Simulation summary

ordered Mg0.25Zn0.75Se0.25S0.25Te0.5 (Pm) / PBEsol / lowest optical phonon at the zone centre (negative if imaginary): 41.55 cm⁻¹
Mg4SSe2Te (P-4m2) / PBEsol / long-wavelength refractive index (mean over directions): 2.218 / birefringence (extraordinary less ordinary index): 0.002
C2H2O4 (P21/c), at 2 GPa / HSE06+D3(BJ) / lowest optical phonon at the zone centre (negative if imaginary): 78.74 cm⁻¹
ordered Cs0.5Rb0.5LiZnO2 (C222) / r2SCAN / volume: 15 Å³/atom
V6PtAl (Pm-3) / PBEsol / lowest optical phonon at the zone centre (negative if imaginary): 147.8 cm⁻¹
Sc4La (I4/m) / PET-MAD-S 1.6 (machine-learned potential) / shear modulus (Hill average): 17.64 GPa / Young's modulus (Hill average): 46.31 GPa / elastic constant C11: 61.11 GPa / elastic constant C12: 27.84 GPa / elastic constant C13: 36.26 GPa / elastic constant C33: 48.24 GPa
TiNi2 (Cmcm), +2% uniaxial strain along [010], other dimensions held / HSE06 / energy relative to the unstrained cell: 3.810 meV/atom / uniaxial stress, positive in tension: 4.809 GPa
La2CuGe (Fm-3m) / SevenNet-l3i5 (machine-learned potential) / bulk modulus: 60 GPa
ordered In0.2Al0.8P (R3m) / r2SCAN (remark: without LO-TO splitting) / top optical phonon: 477 cm-1
CaCo2O6 (P-31m) / optB86b-vdW / net moment: 0.4 μB/atom
ordered MgBr0.5I1.5 (Pm), -3% uniaxial strain along [010] / LDA (remark: without LO-TO splitting) / top optical phonon: 286 cm-1
MgPb3S3Se (R3m) / PET-MAD-S 1.6 (machine-learned potential) / lowest optical phonon at the zone centre (negative if imaginary): 37.37 cm⁻¹
InS (R3m) / r2SCAN+D3(BJ) / lattice constant a: 3.870 Å / lattice constant c: 24.39 Å / density: 4.625 g/cm³ / mean distance to the nearest neighbour: 2.521 Å / shortest distance from S to its first shell of neighbours: 2.520 Å / longest distance from S to its first shell of neighbours: 2.521 Å; vs lab value: InS (Pnnm): density = 5.18 g/cm³
CuGeAsTe (R3m) / HSE12+SOC / calculated band gap: 0.0 eV
CeHCl2 (P63/mmc) / TM / net moment: 0.2 μB/atom
Ca6MgCd3Ga2 (I4mm) / LDA (remark: doubtful: it includes the strain energy of another functional's geometry) / energy of formation: -0.4 eV/atom
FeGa2Si (P63/mmc), -1.2% biaxial strain in the (0001) plane / HSE06 / density of states within about 0.2 eV of the Fermi level: 0.282 states/eV per atom / energy relative to the unstrained cell: 4.937 meV/atom / mean in-plane stress, positive in tension: -5.194 GPa
RbN3 (P4/mmm) / PBEsol (remark: without LO-TO splitting) / top optical phonon: 2159 cm-1; vs lab value: RbN3 (I4/mcm): highest zone-centre phonon = 2008 cm⁻¹ (infrared)
BaCuGe2 (R-3m) / PBEsol / energy of formation: -0.4 eV/atom
ordered BeSe0.4Te0.6 (I-4m2), at 6 GPa / sX-LDA / calculated smallest direct gap: 2.065 eV
HfAuAl (F-43m) / SCAN / volume: 20 Å³/atom
BeCuAgSnTe4 (I-4) / r2SCAN / highest zone-centre vibration of the computed cell: 423.6 cm⁻¹ / energy of mixing from BeCu2SnTe4 and BeAg2SnTe4 in the I-4 structure: 3.564 meV/atom
MgLaIrGe2 (I-4m2) / r2SCAN-L / energy of formation: -0.7 eV/atom
TiSnTe (P4/nmm) / PBEsol (remark: without LO-TO splitting) / top optical phonon: 260 cm-1
TaWMo2N4 (Amm2) / r2SCAN / density: 12.36 g/cm³ / mean distance to the nearest neighbour: 2.174 Å / lattice constant a: 2.865 Å / lattice constant b: 5.757 Å / lattice constant c: 9.979 Å / mean distance from the N site to its 6 nearest neighbours: 2.195 Å
ScIr2In (P4/mmm) / PET-OMat-S (machine-learned potential) / shear modulus (Hill average): 71.12 GPa / Young's modulus (Hill average): 187.8 GPa / elastic constant C11: 240.9 GPa / elastic constant C12: 123.9 GPa / elastic constant C13: 150.9 GPa / elastic constant C33: 232.3 GPa
BaHfSb2O8 (C2/m) / PBEsol / lowest optical phonon at the zone centre (negative if imaginary): -39.89 cm⁻¹ / mean electronic relative permittivity: 3.653 / long-wavelength refractive index (mean over directions): 1.911
ordered Sc0.25In0.25Ga0.5N (P2/m), +1% uniaxial strain along [001] / PBEsol / volume: 11 Å³/atom
ceria (CeO2), -3% biaxial strain in the (110) plane / r2SCAN / density: 7.319 g/cm³ / mean distance to the nearest neighbour: 2.291 Å / shortest distance from O to its first shell of neighbours: 2.291 Å / longest distance from O to its first shell of neighbours: 2.377 Å / strain normal to the (110) plane: 3.265 %; vs lab value: unstrained CeO2 (cubic, Fm-3m): density = 7.211 g/cm³
SnMoSe4 (Cm) / rVV10 / bulk modulus: 36 GPa
In3B2P2As3 (R3m) / MACE-MPA-0 (machine-learned potential) / volume: 22 Å³/atom
Zr4RuCu (Cmmm) / HISS / volume: 19 Å³/atom